Calculated properties

When tetragonal InSb (indium antimonide) in P4/mmm, tetragonal is calculated with PBEsol (remark: doubtful), the mean Fermi velocity is 9.078 10⁵ m/s.
When rhombohedral PtNi$_{3}$Ga$_{4}$ in R3, rhombohedral ((0001) in-plane biaxial strain of +1.5%) is calculated with PBE, the volume is 13.7 Å³ per atom.
We ran MACE-MPA-0 (machine-learned potential) on TaVC2 in P-6m2 and found that its shear modulus (Hill average) is 60.16 GPa, its Young's modulus (Hill average) is 164.6 GPa and its Poisson's ratio (Hill average) is 0.368.
When rhombohedral HfTi$_{4}$C$_{2}$N$_{3}$ in R3m, rhombohedral ((0001) in-plane biaxial strain of -0.5%) is calculated with PBEsol, the volume is 9.9 Å³ per atom.
We ran GW (G0W0@PBEsol) on Ga3PAs2 in Imm2 and found that its calculated smallest direct gap is 1.750 eV.
We ran r²SCAN+D3(BJ) on tetragonal Ca$_{2}$Pb$_{3}$Sn$_{3}$ in P$\bar{4}$m2, tetragonal and found that its density of states within about 0.2 eV of the Fermi level is 0.337 states/eV per atom.
We ran r2SCAN on B2 ScCd and found that its elastic constant C44 is 63.63 GPa, its Poisson's ratio (Hill average) is 0.285, its longitudinal speed of sound in a polycrystal is 4.539 km/s, its transverse speed of sound in a polycrystal is 2.489 km/s and its elastic Debye temperature is 295.6 K.
We ran PBE on trigonal NaRbNbSe$_{2}$ in P3m1, trigonal and found that its calculated band gap is 0.00 eV.
When tetragonal Cd$_{2}$SeTe in P$\bar{4}$m2, tetragonal ((001) in-plane biaxial strain of -0.8%) is calculated with PBEsol, the strain normal to the (001) plane is 1.130 %.
When layered lithium cobalt oxide ((11$\bar{2}$0) in-plane biaxial strain of -1.5%) is calculated with PBEsol, the electron effective mass is 1.55 electron masses.
We ran PET-OMat-S (machine-learned potential) on monoclinic Ti$_{5}$MoC$_{6}$ in C2/m, monoclinic (remark: without LO-TO splitting) and found that its highest zone-center phonon is 711 cm⁻¹.
When hexagonal BP (boron phosphide) in P6$_{3}$/mmc, hexagonal is calculated with WC, the volume is 10.2 Å³ per atom. Experiment gives BP (F-43m) a volume of 11.68 Å³/atom (diffraction).
When C40 VSi2 in P6222 is calculated with PBE, the volume is 12.8 Å³ per atom. Experiment gives it a volume of 12.82 Å³/atom (diffraction).
We ran PBEsol+SOC on an atomically thin sheet of GaAlTe$_{2}$ (-1.6% in-plane biaxial strain) (remark: doubtful) and found that its ionization energy is 5.02 eV.
We ran r2SCAN on Li2ZnCoF7 in Imma and found that its magnetic moment is 0.00 μB per atom.
When tetragonal AgInTe$_{2}$ (silver indium telluride) in P$\bar{4}$m2, tetragonal (sheared by +1.2% between the [001] and [110] axes) is calculated with MS2 (remark: doubtful: the gap is so narrow that the bands may be crossed or inverted), the calculated smallest direct gap is 0.024 eV. Experimentally, unstrained AgInTe2 (I-42d) has a smallest direct gap of 1.12 eV (300 K, absorption).